zinc gallium aluminum oxide ZnGaAlO4 (space group Imma, #74), Li_Zn, 1 in 4
functional: BLYP+D3(BJ)
calculated widest gap near the Fermi level: 3.659 eV
calculated gap between filled and empty levels: 0.000 eV

lanthanum yttrium oxide La5YO9 (space group Cm, #8), V_O× (site 9 of 9), 30-atom cell
functional: HSE06@PBE
calculated widest gap near the Fermi level: 3.970 eV
calculated gap between filled and empty levels: 1.331 eV

Al2SeS (space group P-6m2), neutral S vacancy, 32-atom cell
functional: PBE0@PBE
calculated widest gap near the Fermi level: 1.739 eV
calculated gap between filled and empty levels: 1.739 eV

ordered Mg2Si0.5Ge0.5 (space group P4/mmm, #123)
functional: PBE0
calculated widest gap near the Fermi level: 1.109 eV
calculated gap between filled and empty levels: 1.109 eV

ordered Ga0.75Al0.25N (space group Amm2, #38)
functional: SCAN
calculated widest gap near the Fermi level: 2.604 eV
calculated gap between filled and empty levels: 2.604 eV
expt.: Ga0.75Al0.25N (alloy, amorphous): optical gap = 4.1 eV (film, from transmission cutoff near 300 nm, UV-visible transmission)

GeSiO4 (space group P21/c), neutral O vacancy (next to 1 Ge and 2 Si), 36-atom cell
functional: r2SCAN meta-GGA
calculated widest gap near the Fermi level: 3.029 eV
calculated gap between filled and empty levels: 3.029 eV

ordered AlP0.5As0.5 (space group P3m1, #156)
functional: GGA-PBE
calculated widest gap near the Fermi level: 1.709 eV
calculated gap between filled and empty levels: 1.709 eV

cotunnite-type calcium dihydride (space group Pnma, #62), Sb_Ca, 1 in 8
functional: GGA-PBEsol
calculated widest gap near the Fermi level: 1.054 eV
calculated gap between filled and empty levels: 0.000 eV

ordered GaTe0.75Se0.25 (space group P3m1, #156), Te_Se×, 32-atom cell
functional: vdW-DF
remark: doubtful
calculated widest gap near the Fermi level: 0.485 eV

ordered Hf0.5Zr0.5O2 (space group P2_1/m, #11), V_Hf×, 24-atom cell
functional: GGA-PBE
calculated widest gap near the Fermi level: 3.864 eV
calculated gap between filled and empty levels: 0.000 eV

MgGeO3 (space group Cm)
functional: HSEsol
calculated widest gap near the Fermi level: 1.808 eV
calculated gap between filled and empty levels: 1.808 eV
expt.: MgGeO3 (Pbca): optical gap = 5.68 eV (polycrystal, 295 K, diffuse reflectance)

In2Ga2Se3Te (space group P3m1)
functional: rSCAN
calculated widest gap near the Fermi level: 0.226 eV
calculated gap between filled and empty levels: 0.226 eV

trisodium orthovanadate (Na3VO4) (space group I-42m, #121), Sn_V, under +2.4% of biaxial strain in the (001) plane, 1 in 4
functional: HSE06 hybrid DFT
calculated widest gap near the Fermi level: 4.217 eV
calculated gap between filled and empty levels: 0.471 eV
net spin moment of the cell: 1 μB
largest spin moment on one atom: 0.226 μB

ordered Ta1.5Nb0.5O5 (space group Pm, #6)
functional: r²SCANh
calculated widest gap near the Fermi level: 3.308 eV
calculated gap between filled and empty levels: 3.308 eV

2H-MoTe2 (space group P63/mmc), under +2% of biaxial strain in the (0001) plane
functional: r²SCAN+rVV10
calculated widest gap near the Fermi level: 0.717 eV
calculated gap between filled and empty levels: 0.717 eV
expt.: unstrained MoTe2 (P63/mmc): band gap = 1.0 eV (indirect, bulk)

BiSb5Se3Te6 (space group Cm, #8), V_Te× (site 5 of 6), 45-atom cell
functional: PBEsol+D3(BJ)
calculated widest gap near the Fermi level: 0.244 eV
calculated gap between filled and empty levels: 0.244 eV

ScGe2SbTe5 (space group P3m1, #156), V_Te× (next to 3 Sb), 36-atom cell
functional: PBE+rVV10L
calculated widest gap near the Fermi level: 0.261 eV
calculated gap between filled and empty levels: 0.000 eV

β-trigermanium tetranitride (space group P6_3/m, #176), N_i×, 28-atom cell
functional: HSE06@PBE
calculated widest gap near the Fermi level: 1.798 eV
calculated gap between filled and empty levels: 1.798 eV
net spin moment of the cell: 1 μB
largest spin moment on one atom: 0.172 μB

ScGaYAlN4 (space group Pm, #6)
functional: DFT-LDA
calculated widest gap near the Fermi level: 1.801 eV
calculated gap between filled and empty levels: 1.801 eV

Al3P2As (space group P3m1, #156), V_As×, 24-atom cell
functional: GGA-PBEsol
remark: doubtful: the moment doesn't fit the electron count, so bands are partly filled on this k-mesh
calculated widest gap near the Fermi level: 0.566 eV
calculated gap between filled and empty levels: 0.000 eV

sodium platinum carbide Na2PtC2 (space group P-3m1, #164), Na_i×, 30-atom cell
functional: GGA-PBE
calculated widest gap near the Fermi level: 0.221 eV
calculated gap between filled and empty levels: 0.000 eV

gallium aluminum phosphide Ga2AlP3 (space group C2/m, #12)
functional: WC
calculated widest gap near the Fermi level: 0.656 eV
calculated gap between filled and empty levels: 0.656 eV

wurtzite cadmium monosulfide
functional: HSE06@PBE
calculated widest gap near the Fermi level: 2.063 eV
calculated gap between filled and empty levels: 2.063 eV
expt.: band gap = 2.5 eV

indium aluminum nitride InAl2N3 (space group P3m1, #156)
functional: HSE06 hybrid DFT
calculated widest gap near the Fermi level: 1.671 eV
calculated gap between filled and empty levels: 1.671 eV